How well do first-principles methods describe C12H10AgN3O5 (C2)?

Volume
- calculated, r2SCAN+rVV10: 9.89 Å³/atom
- expt.: 10.43 Å³/atom (100 K, diffraction)
- expt.: 10.73 Å³/atom (198 K, diffraction)